DFT results

SevenNet-0 (machine-learned potential) gives Ba₂TiPbO₆ (P4/mmm, tetragonal) a lowest optical phonon at the zone centre (negative if imaginary) of -315.6 cm⁻¹.
DFT (PBEsol) predicts that Au₂TiCO (Amm2, orthorhombic) has a net moment of 0.01 μB/atom.
DFT-LDA gives CuAlSiSe₄ (I4̄, tetragonal) (remark: doubtful) a hole mass (harmonic mean over directions) of 0.380 m_e.
DFT (PBE) predicts that orthorhombic cobalt monophosphide has a density of states within about 0.2 eV of the Fermi level of 0.511 states/eV per atom.
MACE-MPA-0 (machine-learned potential) gives MgTaNbO₆ (P4̄2₁m, tetragonal) (-2.4% [001] uniaxial strain) a volume of 11.7 Å³/atom.
DFT-LDA gives P-gold(I) bromide (-1.2% (001) biaxial strain) (remark: doubtful) a hole mass (harmonic mean over directions) of 0.671 m_e.
DFT (PBE) predicts that MgCd₂STe₂ (Imm2, orthorhombic) (+3% (100) biaxial strain) has an energy relative to the unstrained cell of 10.56 meV/atom and a mean in-plane stress, positive in tension of 1.864 GPa.
HSE06@PBE gives CdSnO₂ (P4mm, tetragonal) (under an applied pressure of 1.5 GPa) a calculated band gap of 0.87 eV.
HSE06@PBE gives MgCd₂HgTe₄ (Pm, monoclinic) (applied [010]–[100] shear of +3.38%) a calculated band gap of 1.32 eV.
DFT (PBE) predicts that SnC (P63mc) has a lowest optical phonon at the zone centre (negative if imaginary) of 56.26 cm⁻¹.
DFT (PBE) predicts that Fe₆PtPd₅ (P4/mmm, tetragonal) (-0.8% [100] uniaxial strain) has a net moment of 1.62 μB/atom.
MACE-MPA-0 (machine-learned potential) predicts that Li₃Mn₃SbO₈ (C2/m, monoclinic) (+3.6% (001) biaxial strain) has an energy relative to the unstrained cell of 14.81 meV/atom and a mean in-plane stress, positive in tension of 5.520 GPa.
Measurements on Mg2Ni (Mg2Ni type, P6222) at ambient pressure find a density of 3.46 g/cm³. Measurements on Mg2Ni (hexagonal, P6222) at ambient pressure find a = 5.212, c = 13.247 Å. DFT (PBE) gives hexagonal Mg₂Ni (under an applied pressure of 20 GPa) a lattice constant a of 4.859 Å, a lattice constant c of 12.36 Å, a density of 4.230 g/cm³, a mean distance to the nearest neighbour of 2.481 Å, a shortest distance from Ni to its first shell of neighbours of 2.430 Å and a longest distance from Ni to its first shell of neighbours of 2.523 Å.
DFT (PBEsol) predicts that SbNbS₄ (P3m1, trigonal) has a density of states within about 0.2 eV of the Fermi level of 0.598 states/eV per atom.
PW91 gives In₃AlP₂As₂ (Cm, monoclinic) ((001) plane strained biaxially by +2%, remaining dimensions unchanged) a calculated smallest direct gap of 0.368 eV.
DFT (PBE) predicts that LiAg₄Sb₂ (R3̄m, rhombohedral) has an energy of formation of -0.09 eV/atom.
DFT (PBEsol) predicts that CuIn2 (P-3m1) has a lattice constant a of 3.321 Å, a lattice constant c of 6.302 Å, a density of 8.088 g/cm³ and a mean distance to the nearest neighbour of 2.691 Å.
RPBE predicts that SnGe₃ (P3̄m1, trigonal) has a volume of 27.7 Å³/atom.
HSE06 hybrid DFT predicts that Al₄TeSeS₂ (P3m1, trigonal) (+3% [112̄0] uniaxial strain) has a calculated band gap of 0.91 eV.
PET-MAD-S 1.6 (machine-learned potential) predicts that TaNbN₂ (Imm2, orthorhombic) (remark: without LO-TO splitting) has a top optical phonon of 622 cm-1.
DFT (PBE) gives Li₆Hf₂O₇ (C2/c, monoclinic) (+2.4% [100] uniaxial strain) a hole mass (harmonic mean over directions) of 1.242 m_e, an energy relative to the unstrained cell of 3.234 meV/atom and a uniaxial stress, positive in tension of 4.331 GPa.
Experiment gives NiFe (P4/mmm) at ambient pressure a volume of 11.49 Å³/atom (diffraction). PET-OMat-S (machine-learned potential) predicts that L10 NiFe (P4/mmm, tetragonal) (under an applied pressure of 3 GPa) has a volume of 11.0 Å³/atom.
r2SCAN meta-GGA predicts that MgZn₃Sb₂S (P4/mmm, tetragonal) has a volume of 24.0 Å³/atom.
HSE06 hybrid DFT predicts that Sr2ZrSnO6 (P4/m) (+2% biaxial strain in the (001) plane) has a calculated band gap of 4.83 eV.
WC gives RuNiAl2 (P4/mmm) a volume of 12.6 Å³/atom.
HSE06@PBE gives In₅AlP₆ (Cm, monoclinic) (-2% [001] uniaxial strain) a calculated band gap of 1.66 eV.
SevenNet-l3i5 (machine-learned potential) predicts that SrZn₂Ga₂ (P4/nmm, tetragonal) (remark: without LO-TO splitting) has a top optical phonon of 186 cm-1.
DFT (PBEsol) gives YSc₂InN₄ (R3m, rhombohedral) (-3.6% (0001) biaxial strain) a mean electron mass of 0.36 m_e.
HSE06@PBE predicts that a sheet of Hf2ZrS2Se4 (+0.75% uniaxial strain in its plane, at right angles to a shortest lattice vector) has a calculated band gap of 1.68 eV.
DFT (PBE) gives Li₂CuI₃ (P3̄m1, trigonal) a mean electron mass of 0.47 m_e.
PET-OMat-S (machine-learned potential) predicts that Hg3Cd3SeTe5 (P3m1) has a volume of 35.6 Å³/atom.
MACE-MPA-0 (machine-learned potential) predicts that Zr₄Cr₃N₇ (C2/m, monoclinic) has a lowest optical phonon at the zone centre (negative if imaginary) of 107.3 cm⁻¹.